Q: What does HSE03 give for the (11-20) surface of SrMgPd2 (space group R-3m) (6.8 Å film)?
A: The computed band gap is 0.00 eV.

Task: estimate the HSE06 hybrid DFT result for tetragonal La5PtZn4 (110) (space group P4/mmm, tetragonal) (7.8 Å thick film).
Answer: computed band gap 0.00 eV

Q: What does HSE06+D3(BJ) give for a sheet of ZrSn4S2Se8 (space group Cm) (1 layer)?
A: The computed band gap is 1.00 eV.

Task: estimate the DFT-LDA result for a 2D sheet of monoclinic Ta2TiPt2Se10 (space group Cm, monoclinic) (1 monolayer).
Answer: computed band gap 0.00 eV

Task: estimate the HSEsol result for a sheet of InSbSSe2 (space group P3m1) (1 layer).
Answer: computed band gap 1.26 eV

Q: What does WC give for cubic BaTe (space group Pm-3m, cubic)?
A: The computed band gap is 0.70 eV.

Task: estimate the r²SCAN+D3(BJ) result for TaW2Mo4 (space group I4mm).
Answer: computed band gap 0.00 eV

Q: What does MN12-L give for body-centered cubic Ag?
A: The computed band gap is 0.00 eV.
In the lab, Ag (Fm-3m) shows a band gap of 0 eV (a metal, no gap).

Q: What does HSEsol give for a sheet of W2SnTe2S2Se2?
A: The computed band gap is 0.00 eV.

Q: What does SG4 give for monoclinic TaO2 (001) (space group P2_1/c, monoclinic) (10.1 Å thick film)?
A: The computed band gap is 0.48 eV.
Measurements on TaO2 (P42/mnm) find a band gap of 0.3 eV (film, spectroscopic ellipsometry).

Q: What does r2SCAN meta-GGA give for orthorhombic CaLa2Pd (110) (space group Pnma, orthorhombic) (9.0 Å thick film)?
A: The computed band gap is 0.00 eV.

Q: What does HSE06 hybrid DFT give for rhombohedral RbScS2 (11-20) (space group R-3m, rhombohedral) (9.5 Å thick film)?
A: The computed band gap is 2.75 eV.

Q: What does r²SCAN+rVV10 give for orthorhombic Rb2PdCl3I (space group Amm2, orthorhombic)?
A: The computed band gap is 1.20 eV.

Task: estimate the HSE06+D3(BJ) result for a 2D sheet of rhombohedral InSb2Te4 (space group R-3m, rhombohedral) (2 layers thick).
Answer: computed band gap 0.00 eV

Task: estimate the HSEsol result for hexagonal BaIrO3 (space group P6_3mc, hexagonal).
Answer: computed band gap 0.00 eV
In experiments on BaIrO3 (9R, C2/m), the optical gap is 0.15 eV (single crystal, approximate, gap opening below the 180 K magnetic transition).

Q: What does HSE06 hybrid DFT give for rhombohedral TaWMo4Al2 (space group R-3m, rhombohedral)?
A: The computed band gap is 0.00 eV.

Task: estimate the r²SCAN+D4 result for monoclinic Cs2Cd2OSe2 (010) (space group C2/m, monoclinic) (6.5 Å thick film).
Answer: computed band gap 2.07 eV

Task: estimate the rev-vdW-DF2 result for a 2D sheet of monoclinic Hf2Zr2S7Se (space group Cm, monoclinic) (1 monolayer).
Answer: computed band gap 0.92 eV

Task: estimate the HISS result for tetragonal Cd4SSe2Te (space group I-42m, tetragonal).
Answer: computed band gap 1.88 eV

Q: What does PBE0@PBE give for trigonal Cd2HgS3 (space group P3m1, trigonal)?
A: The computed band gap is 1.97 eV.

Q: What does HISS give for trigonal CsTlZn2Sb2 (space group P-3m1, trigonal)?
A: The computed band gap is 0.88 eV.

Task: estimate the r2SCAN meta-GGA result for monoclinic Ba2Al3GaSe8 (space group Pm, monoclinic).
Answer: computed band gap 3.08 eV

Q: What does HSE06 hybrid DFT give for a (10-10) slab of Mg5Bi (~8 Å thick ({11-20} of the parent hexagonal lattice))?
A: The computed band gap is 0.00 eV.

Q: What does r2SCAN meta-GGA give for the (100) surface of Ir8Co (space group I4/mmm) (8.0 Å film)?
A: The computed band gap is 0.00 eV.